First-principles data

PBEsol predicts that the (10-10) surface plane of Cl2 Cu1 K1 in R-3m (9.8 Å film) has a computed band gap of 1.20 eV.
LDA predicts that the (010) surface plane of Ag2 S1 Te2 in C2/m (8.5 Å film) has a work function of 5.16 eV.
PBEsol gives rhombohedral LaMnO3 a largest atomic spin magnetic moment of 3.095 Bohr magnetons. In experiments on LaMnO3 (Pnma), the ordered moment is 3.87 μB (for Mn).
PBEsol predicts that Ba1 O3 Sb1 in R-3 (remark: doubtful) has a hole effective mass (harmonic mean over directions) of 0.622 m0.
r2SCAN+D3(BJ) gives the (110) surface plane of Mo1 Nb8 V2 in C2/m (8.7 Å film) a density of electronic states g(E) within roughly 0.2 eV on either side of the Fermi level of 1.175 states/eV per atom.
r2SCAN gives Sc4PtIn3 in P4/mmm a cell volume per atom of 21.2 Å³ per atom.
AM05 gives LaY2RhPd2Sn3 in Amm2 a density of electronic states g(E) within roughly 0.2 eV on either side of the Fermi level of 0.528 states/eV per atom.
optPBE-vdW gives a neutral titanium monovacancy in Co3 Ru3 Ti1 W1 in P4mm (32-atom cell) a density of electronic states g(E) within roughly 0.4 eV on either side of the Fermi level of 1.225 states/eV per atom.
HSE12s predicts that the (100) surface plane of As2 Ba1 O8 V1 in C2/m (8.2 Å film) (remark: doubtful: this k-mesh is coarse for a metal) has an ionization energy of 7.69 eV.
r2SCAN+D3(BJ) predicts that HfZr3Ti2S4Se8 in P1 has a cell volume per atom of 23.4 Å³ per atom.
LDA gives neutral zinc on the aluminum site (next to 6 Al and 6 Zn) in Al3 Zn2 in P-3m1 (35-atom cell) a density of electronic states g(E) within roughly 0.4 eV on either side of the Fermi level of 0.366 states/eV per atom.
MACE-MPA-0 (machine-learned potential) predicts that copper at the mercury position (next to 1 Se and 3 Te) in Cd1 Hg3 Se1 Te3 in Amm2 (1 in 12) has a substitution energy E_sub of 0.11 eV.